Simulation summary

Within DFT-PBEsol, GaInO3 (R-3c) is found to have a volume of 10.8 A^3/atom. Experimentally, GaInO3 (P63/mmc) has a volume of 11.42 Å³/atom (diffraction). Mo3Ru6Co (P3m1) (-1.5% biaxial strain in the (0001) plane) was studied in DFT-PBEsol, where its volume equals 13.4 A^3/atom. Within DFT-PBE, Al2MnCu (P4/mmm) is found to have a volume of 13.2 A^3/atom. TiC (P63/mmc) was studied in GFN1-xTB (tight binding), where its volume equals 11.6 A^3/atom. Experimentally, TiC (Fm-3m) has a volume of 10.13 Å³/atom (diffraction). Within DFT-PBEsol, Ga3As2Sb (Cm) is found to have a volume of 24.6 A^3/atom. Within DFT-r2SCAN, Cd3ZnS4 (P-43m) is found to have a volume of 23.8 A^3/atom. LaMn2Ge2 (I4/mmm) was studied in MACE-MPA-0 (machine-learned potential), where its volume equals 18.7 A^3/atom. B2NAs (P-6m2) was studied in GFN1-xTB (tight binding) (remark: doubtful: it relaxed to a cell whose proportions differ from the given one's by over 8%), where its volume equals 12.3 A^3/atom. ScAlO3 (I4/mcm) (at p = 4 GPa) was studied in DFT-PBEsol, where its volume equals 9.2 A^3/atom. Experiment gives ScAlO3 (Pnma) at ambient pressure a volume of 9.30 Å³/atom (293 K, diffraction). Within PET-OMAD-S (machine-learned potential), TiSiC2 (P63mc) (under biaxial strain of +1% in the (0001) plane) is found to have a volume of 11.8 A^3/atom. Within DFT-r2SCAN, SnSi2O6 (C2) is found to have a volume of 14.0 A^3/atom. Within DFT-PBEsol, In2GaAlO6 (R3) is found to have a volume of 10.9 A^3/atom. Within MACE-MPA-0 (machine-learned potential), Mg2Cu2SiGeO8 (Imm2) is found to have a volume of 10.3 A^3/atom. WMo3 (P-1) was studied in EAM (force field), where its volume equals 15.8 A^3/atom. rhombohedral LaGaO3 (R-3c) (+1.5% uniaxial strain along [0001]) was studied in r²SCAN+D4, where its volume equals 11.8 A^3/atom. As measured, unstrained LaGaO3 (R-3c) has a volume of 11.91 Å³/atom (diffraction). Within PET-OMAD-S (machine-learned potential), Li2NbBiO6 (R3) (R3 order with 60% unlike pairs) is found to have a volume of 12.3 A^3/atom.